Calculated properties

α-NaFeO2-type SrHfN2 | DFT (r2SCAN) | volume: 14.2 Å³ per atom
AuRhO2 (space group #194) | DFT (PBEsol) (remark: doubtful) | static dielectric constant ε0: 17.0
AlIn5As6 (space group P-31m) | DFT (PBEsol) | volume: 22.1 Å³ per atom
chalcopyrite AgAlS2, -1% strain applied along the [001] axis | DFT (r2SCAN) | volume: 21.2 Å³ per atom; vs measured: unstrained AgAlS2 (I-42d): volume = 20.80 Å³/atom (diffraction)
AgCuGa2SeSTe2 (space group #1) | SevenNet-l3i5 (machine-learned potential) | bulk modulus B: 49 GPa
ordered Cs0.75Rb0.25HPo (space group #44) | DFT (r2SCAN) | volume: 36.8 Å³ per atom
SiSeSF5 (space group #8) | MS-B86bl | electronic DOS in a window of about ±0.4 eV centered on the Fermi energy: 0.120 states/eV per atom
double perovskite Ba2InTaO6 | DD-r²SCANH | calculated energy gap: 6.69 eV
W3Ag (space group Pm-3m) | SevenNet-l3i5 (machine-learned potential) | E_form: 0.61 eV per atom
3R-CuScO2 | PET-OMat-S (machine-learned potential) | softest optical mode frequency at q = 0 (negative if unstable): -197.6 cm^-1
T′-La2CuO4 (space group I4/mmm), -2.25% biaxial strain in the (100) plane | DFT (r2SCAN) | volume: 14.0 Å³ per atom; vs measured: unstrained La2CuO4 (Cmce): volume = 13.63 Å³/atom (diffraction)
Cs2SeI4 (space group I4/mmm), -3% biaxial strain in the (001) plane | r²SCAN+D4 | static dielectric constant ε0: 7.1
PdPtGe (space group #216) | PET-OMat-S (machine-learned potential) (remark: without LO-TO splitting) | maximum zone-center phonon frequency (no LO-TO splitting): 208 cm^-1
ordered Cd0.25Mg0.75Se0.25Te0.75 (space group #38) | PBEsol+D3(BJ) | E_form: -0.70 eV per atom
CuAgGaBO4 (space group #82) | r²SCAN+D4 | E_form: -1.51 eV per atom
ZrV4W (space group #216) | PET-OMat-S (machine-learned potential) | polycrystalline longitudinal elastic wave velocity vl: 4.816 km s⁻¹ | transverse sound velocity vt of the polycrystalline aggregate: 1.805 km s⁻¹ | θD from the mean sound velocity: 245.3 K